DFT results

With DFT-r2SCAN, we obtain for ScGaAl3N5 in Imm2 (remark: without LO-TO splitting) a highest zone-center phonon of 823 cm⁻¹. With PET-OMat-S (machine-learned potential), we obtain for B2NP in P-4m2 (-1.5% biaxial strain in the (110) plane) (remark: without LO-TO splitting) a highest zone-center phonon of 971 cm⁻¹. With DFT-r2SCAN, we obtain for Ca6S5Se in C2/m, #12 (at p = 2 GPa) (remark: without LO-TO splitting) a highest zone-center phonon of 285 cm⁻¹. With DFT-HSE06, we obtain for YPd2Al in P63/mmc, #194 (at p = 12 GPa) (remark: without LO-TO splitting) a highest zone-center phonon of 326 cm⁻¹. When NaBr (Fm-3m) is measured, the highest zone-centre phonon is 135 cm⁻¹ (film, far-infrared transmission). With DFT-PBEsol, we obtain for rock-salt NaBr in Fm-3m (+2.25% shear strain between [110] and [001]) (remark: without LO-TO splitting) a highest zone-center phonon of 139 cm⁻¹. With DFT-r2SCAN, we obtain for Sn2GePb5 in Cmm2, #35 (remark: without LO-TO splitting) a highest zone-center phonon of 185 cm⁻¹. With DFT-r2SCAN, we obtain for GaAlB2N4 in Amm2, #38 (-2.25% biaxial strain in (001), no Poisson relaxation) (remark: without LO-TO splitting) a highest zone-center phonon of 995 cm⁻¹. With DFT-r2SCAN, we obtain for Hg4SeTe3 in R3m (remark: without LO-TO splitting) a highest zone-center phonon of 158 cm⁻¹. Calculations on Ti4Ta4SiGe3 in Amm2, #38 (+2.4% isotropic strain within the (100) plane) with DFT-r2SCAN (remark: without LO-TO splitting) yield a highest zone-center phonon of 338 cm⁻¹. With MACE-MPA-0 (machine-learned potential), we obtain for Ag2PbSe2O8 in R-3m, #166 (remark: without LO-TO splitting) a highest zone-center phonon of 787 cm⁻¹. Calculations on BaPdInGa in R3m, #160 with DFT-PBEsol (remark: without LO-TO splitting) yield a highest zone-center phonon of 176 cm⁻¹. With MACE-MPA-0 (machine-learned potential), we obtain for Y2PdSn in Amm2, #38 (remark: without LO-TO splitting) a highest zone-center phonon of 161 cm⁻¹. With DFT-HSE06, we obtain for BaCoS2O8 in C2/m, #12 (remark: without LO-TO splitting) a highest zone-center phonon of 1253 cm⁻¹. Calculations on Sc2CSb in P63/mmc with MACE-MPA-0 (machine-learned potential) (remark: without LO-TO splitting) yield a highest zone-center phonon of 437 cm⁻¹. With Stillinger-Weber (force field), we obtain for Cd4S3Te in Cm, #8 (-1% uniaxial strain parallel to [100]) (remark: without LO-TO splitting) a highest zone-center phonon of 368 cm⁻¹. Calculations on ZrRhCo4 in F-43m, #216 with DFT-PBEsol (remark: without LO-TO splitting) yield a highest zone-center phonon of 352 cm⁻¹.